Calculated properties

HSEsol gives CuInTe2 (I-42d) a total magnetic moment per atom of 0.0 μ_B/atom. the study of doping limits (r2SCAN, against HSE06's band edges) predicts that K2HgSnTe4 (I-42m, tetragonal) has an E_CBM − E_pin for n-type doping of -0.317 eV. r²SCAN gives ZrCuSiAs-type LaMnAsO a bulk modulus K of 73 GPa. r²SCAN predicts that a (11-20)-oriented Hf5Sn2 surface (R-3m, rhombohedral) (remark: on (11−20), next to Hf) has a ΔE‡_diss from CH4(g) (r²SCAN) of 0.405 eV, a r2SCAN E_act for CH4_ads dissociation of 0.57 eV, a transition-state (TS) energy for CH4 splitting at the r2SCAN level of 0.41 eV and a final-state energy for CH4 dissociation onto adjacent sites (r2SCAN) of -1.71 eV. r²SCAN predicts that Ti5N4 (I4/m) (no spin) has a mean atomic volume of 10 Å³ per atom. an optimally tuned hybrid (PBE-based) predicts that K2CaH4 (I4/mmm, tetragonal) has a calculated direct–fundamental bandgap difference (optimally tuned hybrid functional) of 0.08 eV, a tuned percentage of short-range HF exchange of 45.2 % and a Wannier spread Ω of the orbital used for tuning of 1.80 Å². r²SCAN predicts that Ru has an average vacancy-set energy of 2.82 eV. When AuCd (Pm-3m) is measured, the formation enthalpy is -37.8 kJ/mol. GGA-PBEsol predicts that beta-AuCd has an E_f of -0.2 eV/atom. In experiments on Ni3Sn4 (C2/m), the shear modulus is 50 GPa (293 K, from Young's modulus and Poisson's ratio measured in compression) and the Young's modulus is 133 GPa. r2SCAN+rVV10 gives Ni3Sn4 (C2/m, monoclinic) a modulus of rigidity (G) of 58 GPa and a Young's modulus (Y) of 150 GPa. G0W0@r2SCAN (with r2SCAN's spin-orbit coupling added) gives HgZn2Te3 (Cc) a calculated G0W0+SOC direct band gap of 1.30 eV and a smallest vertical gap minus band gap by single-shot GW including spin-orbit effects of 0.00 eV. r²SCAN gives a neutral Ag-site vacancy (VAg) in Y3AgS (Pnma, orthorhombic) (Ag-rich) an energy of formation of 1.6 eV. HSEsol gives CrVO4-type InPO4 (Cmcm) an E_f of -2.2 eV/atom. HSE06 gives PbTi3O7 (P2_1/m, monoclinic) a calculated minimum direct energy gap of 3.63 eV. r²SCAN predicts that BaAu2S2 (I4_1/amd, tetragonal) has a bulk modulus K of 39 GPa. HSE06 predicts that CuGa2AsS2 (I-4m2, tetragonal) has a calculated minimum direct energy gap of 1.17 eV. r2SCAN+U predicts that VSi2O6 (C2/c) has a mean atomic volume of 11 Å³ per atom. r²SCAN gives the (11-21) surface of ZrNiAl (P-62m) (remark: on the NiAl side of (11−21)) a ΔE‡_diss from H2(g) (r²SCAN) of 0 eV. HSE06 gives pyrochlore Nd2Pt2O7 (remark: 4f moments left out) a total magnetic moment per atom of 0.0 μ_B/atom. r2SCAN+U+rVV10 predicts that Ni2(TeO3)Cl2 (P2_1/m, monoclinic) has a bulk modulus K of 57 GPa. GW (G0W0@HSE06) gives Pb4TiO10 (P-1, triclinic) (start: HSE06) a calculated E_gap of 1.6 eV. r²SCAN gives a (100)-oriented Fe6AlSn surface (P4/mmm, tetragonal) a surface energy of 1.9 J/m^2. r²SCAN gives a (10-1)-oriented Sc4GaTe3 surface (P2/c, monoclinic) a surface energy of 0.6 J/m^2. r²SCAN predicts that Sr2RhCu (R3m) has a mean atomic volume of 31 Å³ per atom. r2SCAN+rVV10 predicts that a (201)-oriented TlAgCdTe3 surface (Cm, monoclinic) has a surface energy of 0.4 J/m^2.